Crystal; Symmetry; Case; Method; Calculated smallest direct gap [eV]; lab value
ordered Sc0.5Al0.5N; P4/mmm, #123; P = 9 GPa; PBE0; 2.485; -
wurtzite MgO; -; -; PBE+D3; 3.119; MgO (rock-salt, Fm-3m): band gap = 7.8 eV (approximate)
ordered Sn0.5Ge0.5Te; Cm, #8; -; PBE0; 1.119; -
NaZnHI2; Pmmm; -; HSE06@PBE; 1.896; -
ZrNBr; -; sheet, +2% biaxial strain in its plane; PBEsol; 1.594; -
PbAl2TiO6; I-42m; at 10 GPa; AM05; 1.359; -
theta-Al2O3; -; -; PBEsol; 4.740; Al2O3 (α (sapphire), R-3c): band gap = 8.8 eV
orthorhombic tridymite (O2Si); C222_1, #20; +1.5% (001) biaxial strain, out-of-plane dimension fixed; HSE06@PBE; 7.362; unstrained O2Si (P42/mnm): optical gap = 8.75 eV (single crystal, 290 K, optical absorption threshold)